{"formula": "tetragonal YLaBa8O10", "sg": "P4", "xc": "DFT-PBEsol", "mean atomic volume [Å^3/atom]": 19.6}
{"formula": "monoclinic PdNiMgSrSi2", "sg": "P2/m", "xc": "DFT-PBEsol", "mean atomic volume [Å^3/atom]": 18.1}
{"formula": "GaB2NP2", "sg": "P3m1", "xc": "SOGGA", "mean atomic volume [Å^3/atom]": 11.6}
{"formula": "orthorhombic NbVO4", "sg": "Cmm2", "case": "FM configuration", "xc": "LDA+U", "remark": "doubtful: the cell isn't fully relaxed", "mean atomic volume [Å^3/atom]": 10.8}
{"formula": "monoclinic Al7Ti3", "sg": "C2/m", "xc": "PET-OMAD-S (machine-learned potential)", "mean atomic volume [Å^3/atom]": 15.5}
{"formula": "orthorhombic C6H13ClN2", "sg": "Cmc2_1", "experiment": "volume 8.63 Å³/atom (295 K, diffraction)", "xc": "rVV10", "mean atomic volume [Å^3/atom]": 8.1}
{"formula": "monoclinic CuAuO", "sg": "P2_1/m", "case": "-0.5% biaxial strain parallel to (100)", "xc": "DFT-PBEsol", "mean atomic volume [Å^3/atom]": 14.7}
{"formula": "orthorhombic Sc4La4Ge4CN", "sg": "Cmmm", "case": "+2.4% strain applied along the [100] axis", "xc": "PET-OMat-S (machine-learned potential)", "mean atomic volume [Å^3/atom]": 23.1}
{"formula": "monoclinic C8H4Cl2N2", "sg": "C2/c", "case": "P = 4 GPa", "experiment": "C8H4Cl2N2 (C2/c) at ambient pressure: volume 12.25 Å³/atom (120 K, diffraction)", "xc": "MACE-MPA-0+D3(BJ) (machine-learned potential)", "mean atomic volume [Å^3/atom]": 10.5}
{"formula": "hexagonal AlNb2N", "sg": "P6_3/mmc", "xc": "HSEsol", "mean atomic volume [Å^3/atom]": 13.5}
{"formula": "C15 Co2Y", "case": "+0.8% biaxial strain parallel to (111)", "experiment": "unstrained Co2Y (Fd-3m): volume 15.65 Å³/atom (diffraction)", "xc": "MACE-MPA-0 (machine-learned potential)", "mean atomic volume [Å^3/atom]": 15.5}
{"formula": "monoclinic V3Sr2O8", "sg": "C2/m", "xc": "DFT-PBEsol", "mean atomic volume [Å^3/atom]": 12.7}
{"formula": "Al2O3", "sg": "Pbcn", "experiment": "Al2O3 (R-3c): volume 8.47 Å³/atom (diffraction)", "xc": "MACE-MPA-0 (machine-learned potential)", "mean atomic volume [Å^3/atom]": 8.5}
{"formula": "brookite TiO2", "sg": "Pbca", "case": "+1.5% uniaxial strain along [100]", "experiment": "unstrained TiO2 (Pbca): volume 10.72 Å³/atom (diffraction)", "xc": "GFN1-xTB (tight binding)", "mean atomic volume [Å^3/atom]": 9.7}
{"formula": "CdMoF6", "sg": "R-3", "case": "-0.8% biaxial strain in the (0001) plane", "xc": "hybrid DFT (HSE06)", "remark": "doubtful: it relaxed to a cell whose proportions differ from the given one's by over 8%", "mean atomic volume [Å^3/atom]": 16.5}
{"formula": "monoclinic Hg2MgS3", "sg": "Cc", "xc": "DFT-PBEsol", "mean atomic volume [Å^3/atom]": 24.4}
{"formula": "monoclinic Al2In3N3As2", "sg": "Cm", "xc": "DFT (r2SCAN)", "mean atomic volume [Å^3/atom]": 17.5}
{"formula": "hexagonal Au2Lu", "sg": "P6/mmm", "xc": "DFT (r2SCAN)", "mean atomic volume [Å^3/atom]": 20.7}
{"formula": "cubic InCuAgY", "sg": "F-43m", "xc": "PET-OMat-S (machine-learned potential)", "mean atomic volume [Å^3/atom]": 19.9}
{"formula": "tetragonal Ni2MnAlC", "sg": "P4/mmm", "xc": "DFT-PBEsol", "mean atomic volume [Å^3/atom]": 10.3}
{"formula": "tetragonal Ga2BeTe4", "sg": "I-4", "case": "-1% biaxial strain parallel to (001)", "xc": "PET-OMat-S (machine-learned potential)", "mean atomic volume [Å^3/atom]": 29.1}
{"formula": "tetragonal Fe8V", "sg": "I4/mmm", "case": "-1.5% biaxial strain parallel to (001)", "xc": "MACE-MPA-0 (machine-learned potential)", "mean atomic volume [Å^3/atom]": 11.8}
{"formula": "L10 MnPd", "sg": "P4/mmm", "experiment": "volume 14.84 Å³/atom (diffraction)", "xc": "PET-OMat-S (machine-learned potential)", "remark": "not the ground state", "mean atomic volume [Å^3/atom]": 15.2}
{"formula": "TaSn", "sg": "F-43m", "xc": "MACE-MPA-0 (machine-learned potential)", "mean atomic volume [Å^3/atom]": 30.7}
{"formula": "monoclinic NiRu3Ge4", "sg": "Pm", "xc": "DFT (r2SCAN)", "mean atomic volume [Å^3/atom]": 14.4}
{"formula": "tetragonal CuCo5MoTa", "sg": "P4/mmm", "xc": "DFT (r2SCAN)", "mean atomic volume [Å^3/atom]": 11.7}
{"formula": "MoHf2Se3Te3", "sg": "P3m1", "xc": "r²SCAN+rVV10", "mean atomic volume [Å^3/atom]": 26.2}
{"formula": "rhombohedral Au2Cu2AgNi3", "sg": "R3m", "xc": "EAM (force field)", "mean atomic volume [Å^3/atom]": 13.6}
{"formula": "monoclinic Ni6Pt2Co", "sg": "C2/m", "xc": "DFT-PBEsol", "mean atomic volume [Å^3/atom]": 11.5}
{"formula": "tetragonal PtFe4", "sg": "I4/m", "case": "FM configuration", "xc": "DFT (LDA)", "mean atomic volume [Å^3/atom]": 11.8}
{"formula": "rhombohedral InPF6", "sg": "R-3", "xc": "mBEEF", "mean atomic volume [Å^3/atom]": 15.1}
{"formula": "tetragonal AlPbPt6", "sg": "P4/mmm", "xc": "DFT-PBEsol", "mean atomic volume [Å^3/atom]": 15.7}